DFT results

Formula, Symmetry, System, Theory, Remark, Calculated smallest direct gap [eV], measured
CsSnI2Br, P4/mmm, "+2.4% biaxial strain in the (001) plane, other dimensions held", PBE, -, 0.632, "CsSnI2Br (alloy, Pm-3m): band gap 1.37 eV (film, optical absorption onset)"
SnSi7C8, "R3m, no. 160", shear strain of +6.75% between the [11-20] and [1-100] directions, GFN1-xTB (tight binding), -, 2.008, -
strontium hafnium lead oxide Sr3HfPb2O9, "Cmmm, no. 65", -, r2SCAN, -, 1.145, -
delafossite TaAgN2, -, "(11-20) plane strained biaxially by +1%, remaining dimensions unchanged", PBE, -, 1.273, -
KAlF4 (potassium tetrafluoroaluminate), "Cmmm, no. 65", -, GW (G₀W₀@PBE), -, 11.00, -
cubic CsO4Cl, F-43m, -, PBE0@PBE, -, 7.986, -
NaNbO3, R3m, -, PBE, -, 3.411, "NaNbO3 (Pbcm): smallest direct gap 4.45 eV (295 K, spectroscopic ellipsometry)"
cadmium platinum chloride CdPtCl6, "R-3m, no. 166", -, HSE06@PBE, -, 3.126, -
CdI2-type hafnium disulfide, -, -, GW (G₀W₀@PBE), -, 2.883, -
cubic cesium lead fluoride, -, -, HSE06@PBE, -, 3.663, -
CeRu4P12, Im-3, at 8 GPa, LDA, doubtful: the gap is so narrow that the bands may be crossed or inverted, 0.177, "CeRu4P12 (filled skutterudite, Im-3) at ambient pressure: optical gap 0.2 eV (optical)"
Cd3Cs2N2S, "P6/mmm, no. 191", -, HSE06@PBE, -, 0.884, -
BaCdPF, P4/nmm, -, HSE06@PBE, -, 1.868, -
LuYSc2O6, R32, on the lattice of LaYSc2O6, HSE06, -, 4.985, -
scandium indium nitride Sc7InN8, "P2/m, no. 10", -, HSEsol, -, 1.356, -
Cs3PBr6, "Fm-3m, no. 225", -, B3LYP, -, 3.767, -